Computed values

KAg2SbS4 (space group I-42m), Cd substituting for Ag, 1 in 8
functional: HSE06
remark: doubtful
cell spin magnetic moment: 1 μ_B

molybdenum disilicide, (001) surface slab, around 8 Å in thickness
functional: rSCAN
near-Fermi-level density of states (DOS, window half-width ≈ 0.2 eV): 0.376 states/eV per atom

boron nitride (space group P-6m2, No. 187), two-dimensional structure, 2 ML
functional: HSE06
calculated band-gap energy: 5.74 eV
measured: BN (P-6m2): optical gap = 5.83 eV (film, 1 layer, UV-vis absorption)

Ti4SiPd (space group P-6m2), (11-20) surface, 9.0 Å film
functional: PW91
surface energy σ: 1.95 J/m^2

HfTi3O8 (space group P2/m, No. 10), Ta(Ti) center (site 1 of 2), 1 out of 6
functional: PBEsol
cell length a: 4.676 Å
cell length b: 3.035 Å
c-axis lattice parameter: 9.345 Å
average distance from the impurity site to the 6 nearest atoms: 1.990 Å
atomic volume change ΔΩ/Ω0: 1.955 %

PtNiSi2 (space group Pmn21), (010) surface, 10.7 Å film
functional: PBEsol
electron work function: 4.93 eV

rutile iridium oxide
functional: PBE
near-Fermi-level density of states (DOS, window half-width ≈ 0.2 eV): 0.482 states/eV per atom

W2SSe3 (space group P3m1, No. 156), S(Se)^0 center (site 2 of 3), calculated in a cell of 24 atoms
functional: PBE0@PBE
calculated max. energy gap near EF: 2.085 eV
calculated HOMO-LUMO gap: 2.085 eV

(1 0 0) HfTiGe2Si2 surface (space group C2, No. 5), film thickness 6.5 Å
functional: PBE
electron work function: 4.14 eV

Ga2BP3 (space group Cc, No. 9), B(i)^0 center, calculated in a cell of 36 atoms
functional: LDA
maximum atomic displacement in the host lattice: 0.837 Å

PdNiSi2 (space group Pmn2_1, No. 31), v(Si)^0 center (site 2 of 2), calculated in a cell of 32 atoms
functional: PBE
average displacement of first-nearest-neighbor atoms away from the defect site: -0.002 Å
maximum atomic displacement in the host lattice: 0.167 Å

Mo3Co3Sn2Si2 (space group Pm)
functional: r2SCAN
calculated band-gap energy: 0.00 eV

Sc4InAlBN7 (space group Cm)
functional: PBE
ΔHf: -1.04 eV atom⁻¹

TiVO4 (space group I-4m2, No. 119)
functional: PBE
net magnetic moment μ: 0.17 Bohr magnetons per atom

InGaSeTe (space group R3m, No. 160)
functional: PET-MAD-S 1.6+D3(BJ) (machine-learned potential)
cell volume per atom: 29.7 Å3/atom

(0 1 0) NbW2 surface (space group Fmmm, No. 69), film thickness 11.4 Å
functional: PBE+SOC
remark: doubtful: it includes the strain energy of another functional's geometry
surface energy σ: 2.93 J/m^2